Calculated properties

Compound & Symmetry & Case & expt. & Functional & Remark & Result \\
\hline
SrAgNiF₆ & P3̄1c, no. 163 & - & - & DFT (r2SCAN) & - & magnetic moment 0.3 μB per atom \\
PtPdNi₂Si₄ & Pm, no. 6 & - & - & DFT (PBEsol) & - & density of states within about 0.2 eV of the Fermi level 0.242 states/eV per atom \\
paraelectric LiTaO₃ & - & - & LiTaO3 (R3c): volume 10.57 Å³/atom (293 K, diffraction) & vdW-DF2 & - & volume 11 Å³ per atom \\
SrYPt4C4 & F222 & - & - & DFT (PBEsol) & - & formation energy 0.3 eV per atom \\
InGaAl₂N₄ & Pm, no. 6 & - & - & GW (G0W0@PBE) & - & calculated band gap 2.7 eV \\
Hf4NbN5 & I4/mmm & -1.2% biaxial strain in the (100) plane & - & revPBE & - & calculated band gap 0.0 eV \\
Ni₄InBi & P6̄m2, no. 187 & 8 GPa & - & AM05 & - & calculated band gap 0.0 eV \\
FeNi₂Ge & P4/mmm, no. 123 & +2% (001) biaxial strain, out-of-plane dimension fixed & - & DFT (r2SCAN) & not the ground state & calculated band gap 0.0 eV \\
MnFeNi6 & P4/mmm & +3% uniaxial strain along [001], other dimensions held & - & DFT (LDA) & - & density of states within about 0.2 eV of the Fermi level 0.902 states/eV per atom; spin polarisation near the Fermi level -17.51 %; largest spin moment on one atom 3.029 μB; energy relative to the unstrained cell 8.900 meV/atom; uniaxial stress, positive in tension 9.134 GPa \\
HfTa₂Nb₂C₅ & R3̄m, no. 166 & biaxially strained by -4.5% in the (0001) plane & - & DFT (r2SCAN) & - & density of states within about 0.2 eV of the Fermi level 0.291 states/eV per atom \\
Sc₄InN₅ & C2/m, no. 12 & - & - & DFT (PBEsol) & - & calculated smallest direct gap 1.298 eV \\
anatase TiO₂ & - & - & volume 11.35 Å³/atom (298 K, diffraction) & MACE-MPA-0+D3(BJ) (machine-learned potential) & - & volume 12 Å³ per atom \\
Li₂TaNbO₆ & R3, no. 146 & +2% (0001) biaxial strain, out-of-plane dimension fixed & - & GLLB-SC & doubtful: differences from other cells or methods may come from unequal k-meshes, smearings or other settings & electron effective mass 1.55 electron masses \\
Ca2CdZnSe4 & P4/mmm & - & - & DFT (PBE) & - & bulk modulus 53 GPa \\
PtInSn & F-43m & +1.2% uniaxial strain along [001] & - & PET-MAD-S 1.6 (machine-learned potential) & - & volume 22 Å³ per atom \\
C15 LuNi₂ & - & -1.6% strain applied along the [001] axis & unstrained LuNi2 (Fd-3m): volume 14.69 Å³/atom (diffraction) & PET-OMAD-S (machine-learned potential) & - & volume 14 Å³ per atom \\
W₃MoS₂Se₆ & P3m1, no. 156 & +1.6% (0001) biaxial strain, out-of-plane dimension fixed & - & CHGNet 0.3.0+D3(BJ) (machine-learned potential) & - & energy relative to the unstrained cell 8.816 meV/atom; mean in-plane stress, positive in tension 3.894 GPa \\
Pt4Bi7Sb & R3 & +3.6% shear strain between [1-100] and [11-20] & - & SevenNet-l3i5 (machine-learned potential) & - & energy relative to the unstrained cell 1.438 meV/atom; shear stress 0.490 GPa \\
PtCuAl & I4mm, no. 107 & 3 GPa & - & DFT (PBE) & - & density of states within about 0.2 eV of the Fermi level 0.363 states/eV per atom; mean Fermi velocity 8.226 10⁵ m/s \\
PbZn₅S₆ & P3m1, no. 156 & - & - & DFT (PBE) & - & hole mass (harmonic mean over directions) 0.551 m_e \\
LuScInN₃ & Imm2, no. 44 & - & - & DFT (PBEsol) & doubtful & calculated band gap 1.2 eV \\
TaWMo2Si8 & I-4m2 & +3% biaxial strain in the (001) plane & - & DFT (PBEsol) & doubtful: the average over energy may be far from the value at the Fermi level itself, and can even change the other way & density of states within about 0.4 eV of the Fermi level 0.259 states/eV per atom \\
InAlSe₃ & Cm, no. 8 & - & - & vdW-DF-cx & - & hole mass (harmonic mean over directions) 0.567 m_e \\
ScAlGa2N4 & R3m & +1.6% biaxial strain in the (0001) plane & - & DFT (PBE) & - & energy relative to the unstrained cell 7.884 meV/atom; mean in-plane stress, positive in tension 7.951 GPa \\
Sb3Ga2P5 & R3m & - & - & PET-OMat-S (machine-learned potential) & doubtful: it relaxed to a cell whose proportions differ from the given one's by over 8% & volume 28 Å³ per atom \\
CaCu₂Ge₂ & I4/mmm, no. 139 & lattice parameters set to CaCu₂Si₂ values & - & DFT (PBEsol) & - & density of states within about 0.2 eV of the Fermi level 0.283 states/eV per atom; Drude plasma energy (mean over directions) 6.252 eV; Drude plasma energy (in the basal plane) 5.693 eV; Drude plasma energy (along c) 7.240 eV; resistivity times mean free path, ρλ (mean over directions) 11.71 10⁻¹⁶ Ω m²; resistivity times mean free path, ρλ (in the basal plane) 13.72 10⁻¹⁶ Ω m² \\
hexagonal FeGe & P6/mmm & spins ferromagnetic & FeGe (B20, P213): saturation moment per atom 0.5 μB (bulk, field-saturated helimagnet) & TPSS & - & magnetic moment 0.7 μB per atom \\
TiCrC₂ & P4/mmm, no. 123 & - & - & DFT (PBE) & not the ground state & density of states within about 0.2 eV of the Fermi level 0.643 states/eV per atom; mean Fermi velocity 2.824 10⁵ m/s; spin polarisation near the Fermi level 44.88 %; largest spin moment on one atom 1.389 μB \\
Mn3Co3Ni2N2 & P-4m2 & - & - & PET-OMat-S (machine-learned potential) & - & shear modulus (Hill average) 78.86 GPa; Young's modulus (Hill average) 190.7 GPa; elastic constant C11 270.7 GPa; elastic constant C12 58.88 GPa; elastic constant C13 32.96 GPa; elastic constant C33 204.8 GPa \\
PVO₃ & P4mm, no. 99 & 5 GPa & - & r²SCAN+rVV10 & - & magnetic moment 0.2 μB per atom \\
ScInO3 & R32 & +0.5% uniaxial strain along [1-100] & - & SevenNet-l3i5 (machine-learned potential) & - & energy relative to the unstrained cell 0.172 meV/atom; uniaxial stress, positive in tension 0.874 GPa \\
AgAl & R3̄m, no. 166 & lattice parameters set to InAl values & - & DFT (PBEsol) & - & density of states within about 0.2 eV of the Fermi level 0.414 states/eV per atom; mean Fermi velocity 10.05 10⁵ m/s \\